Calculated properties

[WC] TiSiC2 (R3m), (0001) in-plane biaxial strain of +2%: computed minimum direct band gap = 1.416 eV
[PBEsol] YScGaN3 (P3m1), -0.75% biaxial strain in the (0001) plane: (0001) out-of-plane strain = 0.392 %
[non-SCC DFTB (tight binding)] c-boron nitride, (001) in-plane biaxial strain of +1%: computed VBM–CBM gap = 8.62 eV [measured: unstrained BN (zincblende, F-43m): band gap 6.4 eV (300 K)]
[PBEsol] TiAgCuW (P4mm) (remark: doubtful): net magnetization = 0.05 μB/atom
[PBEsol] W (Im-3m): elastic tensor component C44 = 151.6 GPa, Voigt-Reuss-Hill Poisson ratio ν_VRH = 0.291, polycrystalline P-wave velocity = 5.253 km s⁻¹, transverse wave speed c_T in a polycrystalline solid = 2.850 km s⁻¹, Debye temperature (elastic) = 377.9 K [measured: C44 157 GPa (bcc, single crystal), Poisson's ratio 0.28 (polycrystal, 295 K), longitudinal speed of sound 5180 m/s (298 K, annealed), transverse speed of sound 2.86 km/s (298 K), Debye temperature 312 K (298 K)]
[r2SCAN] LaAuGe (P6_3mc), +1.5% biaxial strain in (0001), no Poisson relaxation: computed VBM–CBM gap = 0.00 eV
[PBEsol] LiBeSb (P4/nmm): density = 4.337 g/cm3, ⟨d_NN⟩ = 2.635 Å, lattice parameter along the a axis = 4.028 Å, c-axis length = 6.500 Å, ⟨d⟩ from the Sb site to its 4 NNs = 2.534 Å
[r2SCAN] 6H-silicon carbide, P63mc before relaxation: energy relative to zinc blende = -0.13 meV/atom